DFT results

According to r2SCAN, a two-dimensional crystal of MoSTe (uniaxial ε = -1% along the shortest lattice translation) has an electron band mass of 0.64 m_0.

According to PBEsol+U, cubic Ir4MgO8Zn in F-43m, cubic (remark: doubtful) has a directionally averaged hole effective mass (harmonic mean) of 5.001 m_0.

According to MACE-MPA-0 (machine-learned potential), BaSrRu2O6 in Amm2 (+0.75% biaxial strain in the (100) plane) has a strain energy per atom of 1.087 meV per atom and a half-trace of the in-plane stress tensor (compression negative) of 1.761 GPa.

According to LAK, Pt3S4 in Fd-3m (on the lattice of Ni3S4) has a theoretical energy gap of 0.61 eV.

At the PBE level, K2TiMoO6 in P4/mmm shows a formation energy per atom of -2.36 eV/atom.

According to PBEsol, a two-dimensional crystal of As2Se3 (uniaxial ε = +1.2% along the shortest lattice translation) has a strain energy per atom of 0.881 meV per atom and a uniaxial membrane stress (negative in compression) of 0.715 N/m.

At the PET-OMAD-S (machine-learned potential) level, cubic CoSSb in P2_13, cubic (-1.5% axial strain in the [001] direction) shows an average volume per atom of 15.8 Å³/atom. Experimentally, unstrained CoSSb (Pmn21) has a volume of 17.15 Å³/atom (diffraction).

At the vdW-DF-C09 level, trigonal ordered Mg0.5Cd0.5S in P3m1, trigonal shows a lowest ω_opt(Γ) (< 0 if imaginary) of 61.22 1/cm.